Calculated properties

Calculations on Co3NiSi8 [I4/mmm] (biaxial ε_∥ = +2%, (001) plane) with SCAN yield an atomic volume of 12.7 Å3/atom.
Calculations on chalcopyrite CuGaSe2 (biaxial ε_∥ = +0.8%, (001) plane) with DFT (PBEsol) (remark: doubtful: the gap is so narrow that the bands may be crossed or inverted) yield a calculated E_g of 0.10 eV. In experiments on unstrained CuGaSe2 (I-42d), the band gap is 1.64 eV.
With MACE-MPA-0 (machine-learned potential), we obtain for PbVS3 [P63/mmc] a lowest optical-branch frequency at the BZ center (negative for an imaginary mode) of -110.1 1/cm.
With DFT (PBEsol), we obtain for Rh (pressurized to 6 GPa) a unit cell dimension a of 3.755 Å, a volumetric mass density of 12.91 g/cc, a mean distance to the closest neighbouring atom of 2.655 Å, a minimum distance from Rh to its nearest neighbors of 2.655 Å, a longest Rh–neighbour distance in the first coordination sphere of 2.655 Å and a volume change of -1.916 %. As measured, Rh (fcc, Fm-3m) at ambient pressure has a = 3.78 Å and a density of 12.4 g/cm³ (298 K).
Calculations on ordered Hf0.25Zr0.75O2 [Cmmm] with MACE-MPA-0 (machine-learned potential) yield an atomic volume of 11.3 Å3/atom.
Calculations on ZrSSe [P3m1] (on the lattice of SnSSe) with PBE+D3(BJ) yield a VRH shear modulus G of 23.51 GPa, a Young's modulus E in the Hill approximation of 56.13 GPa, a C11 of 110.2 GPa, a C12 of 19.18 GPa and a C13 of 6.13 GPa.
With PBE+SOC, we obtain for rock salt PbTe [Fm-3m] an atomic volume of 35.8 Å3/atom. Experimentally, PbTe (Fm-3m) has a volume of 33.36 Å³/atom (120 K, diffraction).
Calculations on MgCdZn4O6 [P3m1] ([1-100] axis strained uniaxially by +0.5%) with DFT (PBEsol) (remark: doubtful: the gap is so narrow that the bands may be inverted) yield a harmonic average of the effective mass of holes over crystal directions of 0.547 m₀.